HSE06 gives the (010) surface of Ir2Al8Ge (C2/m) (14.2 Å film) an electronic DOS in a window of about ±0.2 eV centered on the Fermi energy of 0.281 states/eV per atom. PET-OMat-S (machine-learned potential) predicts that a neutral antimony-on-arsenic antisite (site 2 of 3) in trigonal In5AlAs3Sb3 (P3m1) (36-atom host supercell, chemical potentials taken from the elemental phases) has a defect formation energy of 0.23 eV. HSEsol gives a 2D form of monoclinic ordered Sb2S0.5Te2.5 (Cm) (2-layer slab) a calculated Eg^dir of 0.563 eV. r²SCAN predicts that aluminum-site gallium (site 1 of 2) in monoclinic In5Al2Sb7 (Cm) (substitution level 1/6) has a calculated maximum gap around the Fermi energy of 0.356 eV and a calculated highest occupied to lowest unoccupied eigenvalue gap of 0.356 eV. r²SCAN+D4 predicts that rhombohedral Ga3AlP3Sb(11-20) surface (R3m) (6.0 Å thin film) has a calculated Eg^dir of 0.494 eV. r²SCAN gives tetragonal CsRbH2Cl4(100) surface (I422) (14.3 Å thin film) a VBM depth below vacuum of 7.20 eV. HISS predicts that the (10-10) surface of Ca3PdGa3Ge2 (P-62m) (17.9 Å film) (remark: doubtful: it includes the strain energy of another functional's geometry) has an E_surf of 1.01 J/m². OFR2 predicts that monoclinic Hf3Zr2Ti2N7(001) surface (C2/m) (13.9 Å thin film) has an E_vac − EF of 2.49 eV. r²SCAN+D3(BJ)-ATM predicts that the (010) surface of NbPdSi (Pnma) (3.7 Å film) has an E_vac − EF of 4.38 eV. HSE06 predicts that orthorhombic CaPdAl2Ge (Fmm2) has an electronic DOS in a window of about ±0.4 eV centered on the Fermi energy of 0.188 states/eV per atom. PBEsol gives CaIn2Ir4Ge4 (I-42m) (remark: doubtful: the gap is so narrow that the bands may be crossed or inverted) a calculated E_gap of 0.12 eV. vdW-DF3-opt2 gives a 2D form of TaSn2Se6 an electronic DOS in a window of about ±0.4 eV centered on the Fermi energy of 0.276 states/eV per atom. optB88-vdW gives a neutral iridium-on-platinum antisite in monoclinic La8RuIrPt2 (P2/m) (24-atom host supercell) an electronic DOS in a window of about ±0.4 eV centered on the Fermi energy of 0.981 states/eV per atom. HSEsol gives orthorhombic Hf5ZrC2P2 (Amm2) (remark: doubtful: it includes the strain energy of another functional's geometry) a mixing energy relative to Zr3CP and Hf3CP in the Cmcm structure of 5.159 meV per atom. HSE12 predicts that orthorhombic BaMg5Ga2(100) surface (Immm) (11.2 Å thin film) has an E_vac − EF of 3.23 eV. r²SCAN+rVV10+SOC gives orthorhombic Ti3Ga(001) surface (Pmmn) (10.2 Å thin film) an E_surf of 2.15 J/m². HSE06 predicts that monoclinic Na2Li2NpO5(010) surface (Cm) (6.7 Å thin film) has a magnetization M of 0.10 μ_B/atom. r²SCAN+D3(BJ) gives rutile TiO2 (P42/mnm) a cell volume per atom of 10.3 Å³ per atom. Experiment gives it a volume of 10.41 Å³/atom (diffraction). HSE06 gives rhombohedral MgTi4S8 (R-3m) an electronic DOS in a window of about ±0.4 eV centered on the Fermi energy of 0.337 states/eV per atom. r²SCAN+D3(BJ) predicts that a neutral selenium-site vacancy (site 3 of 4) in monoclinic Hf3PtSe8 (C2/m) (36-atom host supercell, chemical potentials taken from the elemental phases) has a defect formation energy of 3.27 eV. PBEsol gives tetragonal SmCu2Sn2 (P4/nmm) a length of lattice vector a of 4.428 Å, a unit-cell edge length c of 10.49 Å, a mass per unit volume of 8.317 g/cm3, a mean distance to the closest neighbouring atom of 2.713 Å and a minimum atomic pair distance r_min of 2.503 Å. In experiments on it, a = 4.401, c = 10.095 Å (CaBe2Ge2 type). AM05 predicts that monoclinic Cs2K2OsO4(010) surface (C2/m) (12.8 Å thin film) has a magnetization M of 0.22 μ_B/atom. HSE06 gives the (10-11) surface of Ca4Ga2Al (R-3m) (13.1 Å film) (remark: doubtful: it includes the strain energy of another functional's geometry) an E_surf of 0.86 J/m². PBEsol gives lutetium-site titanium in trigonal KLi2LuSb2 (P-3m1) (substitution level 1/4) a net spin magnetic moment per cell of 1 μ_B and a maximum local spin moment of 1.086 μ_B. SevenNet-l3i5 (machine-learned potential) gives aluminum-site silicon in tetragonal CuAl2O4 (I41/amd) (substitution level 1/8) a substitution energy E_sub of 0.11 eV. vdW-DF2 gives a neutral indium-site vacancy (site 1 of 3) in tetragonal ordered Sc0.5In0.5N (P4mm) (48-atom host supercell) (remark: doubtful) a net spin magnetic moment per cell of 1.095 μ_B. r²SCAN gives Ag substituting for Rh in La5Rh2Au (Fmmm) (1 in 8) a substitution energy E_sub of 1.35 eV. HSE06 gives tetragonal PrMn2Ge2 (I4/mmm) a magnetization M of 1.96 μ_B/atom. Experiment gives it a saturation moment per atom of 0.78 μB (ThCr2Si2 type, powder, 4.2 K, at 20 kOe, Faraday method). LDA predicts that orthorhombic Rh3Ni(110) surface (Pmmm) (8.6 Å thin film) has an E_vac − EF of 5.35 eV. r²SCAN predicts that a neutral Se vacancy (next to 3 Ca, 1 Mn and 2 Sn) in Ca2MnSnSe4 (P2/m) (32-atom cell, from the pure elements) has a defect formation energy of 3.49 eV. HSE06 predicts that the (100) surface of KH2N (P21212) (9.2 Å film) has an E_vac − E_CBM of 1.04 eV. vdW-DF3-opt2 predicts that the (10-10) surface of Ti2RuAl3 (P63/mmc) (4.4 Å film) has an electronic DOS in a window of about ±0.2 eV centered on the Fermi energy of 1.312 states/eV per atom.